Calculated properties

compound	space group	case	functional	remark	result	experiment
alpha-PtO2	P-3m1	sheet, 2 layers	DFT-r2SCAN	-	harmonic mean of the directional hole effective masses 2.236 m_e	-
SSeW	P-3m1, trigonal	-	HSE06@PBE	-	calculated band-gap energy 1.17 eV	SSeW (P3m1): optical gap = 1.89 eV (film, 1 layer, 4 K, reflectance contrast and photoluminescence)
SnSi2	Imma	(100) surface, 8.1 Å film, hydrogen-capped	DFT-PBEsol	-	VBM depth below vacuum 4.49 eV	-
AgLiO6Ta2	R3, rhombohedral	neutral Ag vacancy defect, 40-atom cell, chemical potentials of the pure elements	DFT-PBEsol	-	E_f 0.38 eV	-
S4SnZr	P2/m, monoclinic	2D slab, layer count 5	LAK	-	calculated band-gap energy 0.68 eV	-
(010) AlIn2N4Sc surface	Cm, monoclinic	film 3.4 angstroms in thickness	PET-OMAD-S+D3(BJ) (machine-learned potential)	-	surface energy per unit area 1.67 J/m2	-
InGaAl2P4	Cm	(010) surface, 7.9 Å film	DFT-PBEsol	-	VBM depth below vacuum 5.51 eV	-
Pb3SSe2	P-3m1, trigonal	-	HSE06@PBE	-	calculated band-gap energy 0.77 eV	-
(110) HgTe surface	F-43m, cubic	film 9.4 angstroms in thickness	DFT-PBE	-	average nearest-neighbor distance 2.808 Å; slab thickness between the outermost nuclei 7.558 Å; shortest interatomic distance 2.801 Å	-
In2SeTe	R3m, rhombohedral	2D slab, 1 monolayer	PBE+D4	-	formation energy per atom -0.28 eV atom⁻¹	-
B20 NiSi	-	-	DFT (LDA)	-	mean atomic volume 10.9 Å^3/atom	NiSi (Pnma): volume = 12.09 Å³/atom (diffraction)
(100) D023 Al3Zr surface	-	film 10.0 angstroms in thickness	DFT-PBEsol	-	work function 4.33 eV	Al3Zr (phase not stated): work function = 3.31 eV (1400 K, approximate)
Sr	Fm-3m	-	DFT-PBE	doubtful: differences from other cells or methods may come from unequal k-meshes, smearings or other settings	K0 12 GPa	bulk modulus = 12 GPa (fcc)
hcp Al	P63/mmc	(11-20) surface, 7.1 Å film	PET-OMat-S (machine-learned potential)	-	surface energy per unit area 0.90 J/m2	Al (Fm-3m): mean surface energy = 0.98 J/m²
RhAsI	P3m1	Sn substituting for As, 1 in 9	PBE+D3(BJ)	-	near-Fermi-level density of states (DOS, window half-width ≈ 0.4 eV) 0.459 states/eV per atom	-
AlInS3	R-3, rhombohedral	Cd-for-In substitution, doped with 12.5% cadmium	HSE06+D3(BJ)	-	calculated width of the largest electronic gap close to EF 2.025 eV; calculated energy of the lowest unoccupied state relative to the highest occupied state 0.286 eV; largest atomic spin magnetic moment 0.088 Bohr magnetons	-
B20 AuBe	-	Ga-for-Au substitution, 1 out of 16	MACE-MPA-0 (machine-learned potential)	-	substitution energy E_sub 0.54 eV	-
α-As2Se3	-	2D slab, layer count 3	r2SCAN+rVV10	-	electron affinity (EA) 3.84 eV	-
(11-20) Al2CS surface	P3m1, trigonal	film 6.9 angstroms in thickness	DFT-PBE	-	surface energy per unit area 1.08 J/m2	-
NbS5Se3W3	Cm, monoclinic	neutral W vacancy defect (next to 5 S and 1 Se), 24-atom cell, chemical potentials of the pure elements	rev-vdW-DF2	doubtful: it includes the strain energy of another functional's geometry	E_f 5.42 eV	-
Ga2HgTe4	I-42m, tetragonal	-	PET-OMAD-S (machine-learned potential)	-	isotropic shear modulus μ (Hill approximation) 13.07 GPa; Hill Young's modulus EH 34.75 GPa; C11 51.66 GPa; C12 36.16 GPa; C13 23.33 GPa; C33 42.34 GPa	-
ZrVSi	P4/nmm	(100) surface, 11.1 Å film	DFT-PBE	-	near-Fermi-level density of states (DOS, window half-width ≈ 0.2 eV) 0.752 states/eV per atom	-
Ti2CN	I41/amd	P substituting for N, 1 in 8	DFT-r2SCAN	-	a 4.328 Å; lattice constant c 8.713 Å; doped-site bond distance d_avg, averaged over the 6 nearest neighbours 2.301 Å; per-atom volume change ΔV/V0 3.769 %	-
(101) HfO10Zr4 surface	I4/m, tetragonal	film 8.5 angstroms in thickness	DFT-PBE	-	VBM depth below vacuum 6.45 eV	-
(11-20) MgO2Zn surface	P3m1, trigonal	film 8.2 angstroms in thickness	PW91	-	VBM depth below vacuum 5.74 eV	-
Al2As5In6PSb2	Imm2, orthorhombic	-	DFT-r2SCAN	-	conduction-band effective mass 0.04 m_e	-
(010) baddeleyite-type HfO2 surface	-	film 7.7 angstroms in thickness	DFT-PBEsol	-	VBM depth below vacuum 3.75 eV	-
Ge2NiRu	Pmn21, orthorhombic	-	DFT-PBEsol	-	K0 182 GPa	-
C3GeSi4	Amm2, orthorhombic	Sn-for-Ge substitution, 1 out of 4	r2SCAN+D3(BJ)-ATM	-	substitution energy E_sub 2.28 eV	-
(001) N3NbTi2 surface	I4/mmm, tetragonal	film 19.4 angstroms in thickness	DFT-PBEsol	doubtful: it includes the strain energy of another functional's geometry	surface energy per unit area 1.69 J/m2	-
Co8Nb2NiTa	Pmm2, orthorhombic	-	DFT (LDA)	doubtful: it includes the strain energy of another functional's geometry	formation energy per atom -0.26 eV atom⁻¹	-
Co9Ta2Ti	Cmmm, orthorhombic	-	DFT (LDA)	-	near-Fermi-level density of states (DOS, window half-width ≈ 0.4 eV) 1.220 states/eV per atom	-